DFT results

compound	space group	case	method	atomic volume [Å^3/atom]	experiment
L12 Sn₃La	Pm-3m	-	PBEsol	26.5	volume 27.17 Å³/atom (diffraction)
B2 RuTi	-	-	PET-MAD-S 1.6 (machine-learned potential)	14.5	volume 14.42 Å³/atom (diffraction)
tetragonal CoRuWTi	P4mm	-	PET-OMat-S (machine-learned potential)	14.0	-
tetragonal TaSbO₅	I4mm	at a pressure of 10 GPa	PBEsol	17.2	-